Simulation summary

| crystal | space group | case | experiment | theory | remark | result |
|---|---|---|---|---|---|---|
| IrPS3Se | P-1 | selenium-site antimony, 1/6 substitution | - | r2SCAN+D3(BJ) | - | energy of substitution 1.29 eV |
| Na3Bi | P-3c1 | bismuth-site germanium, 1/6 substitution | - | AM05 | doubtful: differences from other cells or methods may come from unequal k-meshes, smearings or other settings | maximum atom-resolved spin moment 0.217 μB |
| Rb2NaIrBr6(11-20) surface | P-3m1 | 11.0 Å slab | - | HSE06 | - | calculated energy gap 2.99 eV |
| TiTaNbRh | F-43m | (110) surface, 6.7 Å film | - | MACE-MPA-0 (machine-learned potential) | - | γ_surf 2.18 J m-2 |
| VNiGa(11-20) surface | P6_3/mmc | 6.2 Å slab | - | r2SCAN | - | electronic density of states near the Fermi level (within about 0.2 eV) 0.816 states/eV per atom |
| Y3GaS6 | Cmc2_1 | gallium-site germanium, 1/4 substitution | undoped Y3GaS6 (Cmc21): band gap 2.88 eV (powder, optical absorption edge) | DD-r2SCANH | - | calculated largest energy gap near the Fermi level 1.479 eV; calculated HOMO-LUMO gap 1.200 eV; total spin magnetic moment of the cell 1 μB; maximum atom-resolved spin moment 0.200 μB |
| Ca3Ni6Cu2Al | C2/m | - | - | r2SCAN | - | electronic density of states near the Fermi level (within about 0.4 eV) 0.607 states/eV per atom |
| HfTi2SiO8 | Imm2 | (100) surface, 9.6 Å film | - | LAK | - | E_vac − E_VBM 7.73 eV |
| IrB(100) surface | P4/nmm | 4.3 Å slab | - | HSE06 | - | vacuum work function 5.17 eV |
| Mo3ReS6Te2 | P1 | sulfur-site chlorine (site 6 of 6), 1/12 substitution | - | r2SCAN+D3(BJ)-ATM+SOC | - | electronic density of states near the Fermi level (within about 0.4 eV) 0.212 states/eV per atom |
| ordered Pd2PtAl0.5In0.5 | I4/mmm | - | - | PBEsol+DMFT | - | calculated energy gap 0.00 eV |
| WMoSSe3 | P2/m | Bi substituting for Se (site 3 of 3), 1 in 12 | - | rVV10 | doubtful: the moment doesn't fit the electron count, so bands are partly filled on this k-mesh | calculated largest energy gap near the Fermi level 0.599 eV; calculated HOMO-LUMO gap 0.000 eV |